First-principles data

Q: What does PBEsol give for CoAlGe (space group P4/nmm) (-1% biaxial strain in the (110) plane) (remark: without LO-TO splitting)?
A: The ω_max(Γ) is 377 1/cm.

Task: estimate the vdW-DF2 result for the Ti-Cu-Al compound TiCu₂Al (space group Fm3̄m) (under uniaxial strain of +3% in the [110] direction, other dimensions fixed) (remark: without LO-TO splitting).
Answer: ω_max(Γ) 246 1/cm

Q: What does PBEsol give for 4H-SiC (remark: without LO-TO splitting)?
A: The ω_max(Γ) is 907 1/cm.
Experiment gives SiC (3C (zinc blende), F-43m) a highest zone-centre phonon of 797.5 cm⁻¹ (292 K, FTIR reflectance).

Q: What does HISS give for L12 Ni₃Sn (under uniaxial strain of +1.6% in the [001] direction) (remark: without LO-TO splitting)?
A: The ω_max(Γ) is 263 1/cm.

Task: estimate the B3LYP+SOC result for Cd1 F2 I2 Rb2 (space group I4/mmm) (remark: doubtful: it relaxed to a cell whose proportions differ from the given one's by over 8%; without LO-TO splitting).
Answer: ω_max(Γ) 202 1/cm

Q: What does PET-OMat-S (machine-learned potential) give for CdHg4Se3Te2 (space group Imm2) (remark: without LO-TO splitting)?
A: The ω_max(Γ) is 156 1/cm.

Q: What does HSE12s give for the molybdenum ruthenium germanide MoRuGe (space group P6̄m2) (remark: without LO-TO splitting)?
A: The ω_max(Γ) is 298 1/cm.

Q: What does PBEsol give for the Ca-Rh-Pd-Ga compound Ca₂RhPdGa (space group Imm2) (remark: without LO-TO splitting)?
A: The ω_max(Γ) is 239 1/cm.

Task: estimate the PBEsol result for Al2 Bi1 P1 Te4 (space group P2/m) (remark: without LO-TO splitting).
Answer: ω_max(Γ) 252 1/cm

Task: estimate the PET-OMAD-S+D3(BJ) (machine-learned potential) result for Ga4NP2As (space group I-42m) (+1.8% shear strain between [110] and [001]) (remark: without LO-TO splitting).
Answer: ω_max(Γ) 553 1/cm

Q: What does PET-OMAD-S (machine-learned potential) give for infinite-layer CaCuO₂ ((100) in-plane biaxial strain of +2%) (remark: without LO-TO splitting)?
A: The ω_max(Γ) is 623 1/cm.
Experiment gives CaCuO2 (infinite-layer, P4/mmm) a highest zone-centre phonon of 573 cm⁻¹ (film, 300 K, infrared reflectivity).

Task: estimate the PET-MAD-S 1.6 (machine-learned potential) result for Cu2 Ge1 Hg1 Se2 Te2 (space group Fmm2) (remark: without LO-TO splitting).
Answer: ω_max(Γ) 233 1/cm

Q: What does PBEsol give for TiRu3 (space group Pm-3m) (remark: without LO-TO splitting)?
A: The ω_max(Γ) is 240 1/cm.

Task: estimate the PBEsol result for ordered Ga₀.₅Al₀.₅BSb₂ (space group Pmm2) ((001) in-plane biaxial strain of +3%) (remark: without LO-TO splitting).
Answer: ω_max(Γ) 488 1/cm

Q: What does PBEsol give for Br5 Cs2 I1 Zr1 (space group I4mm) (+1.6% (100) biaxial strain, out-of-plane dimension fixed) (remark: without LO-TO splitting)?
A: The ω_max(Γ) is 225 1/cm.

Q: What does r2SCAN give for ordered Cd₀.₅Hg₀.₅O (space group P6₃/mmc) (remark: without LO-TO splitting)?
A: The ω_max(Γ) is 724 1/cm.

Q: What does PBEsol give for Sb1 Te5 (space group P2/m) (remark: without LO-TO splitting)?
A: The ω_max(Γ) is 143 1/cm.

Q: What does PBEsol give for the strontium bismuth oxide Sr₄Bi₂O (space group I4mm) (remark: without LO-TO splitting)?
A: The ω_max(Γ) is 270 1/cm.

Q: What does PET-OMat-S (machine-learned potential) give for the niobium palladium sulfide NbPdS₂ (space group P6̄m2) (remark: without LO-TO splitting)?
A: The ω_max(Γ) is 456 1/cm.

Task: estimate the PET-OMAD-S (machine-learned potential) result for C1 Hf1 N2 Zr2 (space group Imm2) (remark: without LO-TO splitting).
Answer: ω_max(Γ) 606 1/cm

Q: What does r2SCAN give for the Ni-Ag-Au-In compound Ni₃AgAu₂In₆ (space group R3̄) ((0001) in-plane biaxial strain of +4.5%) (remark: without LO-TO splitting)?
A: The ω_max(Γ) is 241 1/cm.

Task: estimate the MACE-MPA-0 (machine-learned potential) result for the Zr-Ni-Al compound ZrNi₆Al (space group P4/mmm) ((110) in-plane biaxial strain of -3%) (remark: without LO-TO splitting).
Answer: ω_max(Γ) 324 1/cm

Task: estimate the PBEsol result for ordered AlAs₀.₄Sb₀.₆ (space group I4̄m2) ((001) in-plane biaxial strain of -1%) (remark: without LO-TO splitting).
Answer: ω_max(Γ) 358 1/cm

Q: What does PET-OMAD-S+D3(BJ) (machine-learned potential) give for wurtzite GaAs (space group P63mc) (remark: without LO-TO splitting)?
A: The ω_max(Γ) is 267 1/cm.
In experiments on GaAs (P63mc), the highest zone-centre phonon is 267 cm⁻¹ (nanostructure, Raman scattering at room temperature).

Q: What does r2SCAN give for ordered HgS₀.₆Se₀.₂Te₀.₂ (space group R3m) (lattice parameters set to Cd₅S₃SeTe values) (remark: without LO-TO splitting)?
A: The ω_max(Γ) is 279 1/cm.

Task: estimate the PET-MAD-S 1.6+D3(BJ) (machine-learned potential) result for Br2 Ga1 I1 (space group P1̄) (under an applied pressure of 4 GPa) (remark: without LO-TO splitting).
Answer: ω_max(Γ) 324 1/cm

Task: estimate the HSE06 result for HfZrAl (space group P63/mmc) (remark: without LO-TO splitting).
Answer: ω_max(Γ) 303 1/cm

Q: What does HSE06 give for the cadmium gallium selenide CdGa₂Se₄ (space group P4̄2m) (lattice parameters set to MgGa₂Se₄ values) (remark: without LO-TO splitting)?
A: The ω_max(Γ) is 275 1/cm.
When unstrained CdGa2Se4 (I-4) is measured, the highest zone-centre phonon is 257 cm⁻¹ (single crystal, room-temperature Raman).

Task: estimate the r2SCAN result for Cd1 Cl1 O2 P1 (space group P2₁/m) (remark: without LO-TO splitting).
Answer: ω_max(Γ) 842 1/cm

Task: estimate the r2SCAN result for the strontium zinc nitride Sr₂ZnN₂ (space group C2/m) (remark: without LO-TO splitting).
Answer: ω_max(Γ) 577 1/cm

Task: estimate the HSE06 result for CoPd5 (space group P-62m) (remark: doubtful: the run may have ended in a false, metastable or unconverged electronic or spin state; without LO-TO splitting).
Answer: ω_max(Γ) 204 1/cm

Q: What does r²SCAN+rVV10 give for Sn2TiS3Se3 (space group P3m1) (at 1 GPa) (remark: without LO-TO splitting)?
A: The ω_max(Γ) is 350 1/cm.